First-principles data

Q: What does r2SCAN+SOC give for the Cs₂PoCl₂Br₄(101) surface (space group I4/mmm) (film 6.3 angstroms in thickness)?
A: The ionization energy is 6.58 eV.

Task: estimate the DFT-HSE06 result for CsRbPdSe₂ (space group C2/m).
Answer: formation energy from the elements -1.03 eV/atom

Task: estimate the DFT-HSE06 result for the ScPd₄As₂(001) surface (space group P4₂/mnm) (film 10.0 angstroms in thickness).
Answer: density of electronic states g(E) within roughly 0.2 eV on either side of the Fermi level 0.360 states/eV per atom

Q: What does DFT-r2SCAN give for the ordered Sr₀.₅Ca₀.₅Ga(010) surface (space group Amm2) (film 6.2 angstroms in thickness)?
A: The density of electronic states g(E) within roughly 0.2 eV on either side of the Fermi level is 0.406 states/eV per atom.

Q: What does EAM (force field) give for Ti₄FePd₃ (space group P4/mmm) (remark: without LO-TO splitting)?
A: The highest phonon wavenumber at q = 0 (without LO–TO splitting) is 268 1/cm.

Q: What does HSE06+D3(BJ) give for a 2D form of Re₂SSeTe₂ (space group P1̄) (3L)?
A: The ionization energy is 5.26 eV.

Q: What does DFT-r2SCAN give for the (110) surface of NiAlP (space group F-43m) (11.5 Å film)?
A: The density of electronic states g(E) within roughly 0.2 eV on either side of the Fermi level is 0.175 states/eV per atom.

Q: What does DFT-r2SCAN give for a neutral Zr-on-Hf antisite in HfZrTi2Si8 (space group Pmm2) (48-atom cell)?
A: The mean radial shift ⟨Δr⟩ of the defect's first neighbours (negative if inward) is 0.011 Å and the maximum atomic displacement in the host lattice is 0.014 Å.

Q: What does GW (G₀W₀@r2SCAN) give for a tellurium-for-selenium substitution (site 1 of 4) in GeBi₄Se₇ (space group P3̄m1) (1 in every 21 substituted)?
A: The calculated largest spacing between adjacent energy levels near the Fermi level is 0.763 eV and the calculated electronic gap between occupied and empty levels is 0.763 eV.

Q: What does vdW-DF3-opt1 give for a neutral In-on-P antisite (next to 1 Al, 1 Ga and 2 In) in InGaAlP3 (space group Pm) (24-atom cell, from the pure elements) (remark: doubtful: it includes the strain energy of another functional's geometry)?
A: The E_form is 2.82 eV.

Task: estimate the DFT (LDA) result for Mo₂S₂SeTe (space group R3m).
Answer: calculated largest spacing between adjacent energy levels near the Fermi level 0.493 eV and calculated electronic gap between occupied and empty levels 0.493 eV

Q: What does HISS give for a phosphorus-for-tellurium substitution (site 1 of 2) in ordered CdSe₀.₆Te₀.₄ (space group Cm) (1 in every 6 substituted) (remark: doubtful: the run may have ended in a false, metastable or unconverged electronic or spin state)?
A: The calculated largest spacing between adjacent energy levels near the Fermi level is 1.104 eV, the total magnetization of the cell is 0.000 μB and the maximum local spin moment is 0.070 μB.
When CdSe0.6Te0.4 (hexagonal, P63mc) is measured, the band gap is 1.55 eV (film, optical absorption).

Q: What does DFT-r2SCAN give for Hg₂Al₅In₃Sb₈Te₂ (space group Pm)?
A: The D_calc is 5.436 g/cm3, the ⟨d_NN⟩ is 2.712 Å, the unit-cell parameter a is 7.774 Å, the b-axis lattice constant is 4.502 Å, the cell length c is 18.59 Å and the angle between the a and c axes of the conventional cell is 97.96 deg.

Q: What does WC give for the LaCrAs₂(112̄0) surface (space group R3̄m) (film 8.0 angstroms in thickness) (remark: doubtful: it includes the strain energy of another functional's geometry)?
A: The surface energy σ is 1.24 J/m^2.

Task: estimate the HISS result for the (100) surface of ScGe2 (space group Cmcm) (5.8 Å film).
Answer: density of electronic states g(E) within roughly 0.2 eV on either side of the Fermi level 0.497 states/eV per atom

Task: estimate the optB88-vdW result for a silver-for-indium substitution in 3R-CuInO₂ (1 in every 7 substituted).
Answer: total magnetization of the cell 1.999 μB and maximum local spin moment 0.437 μB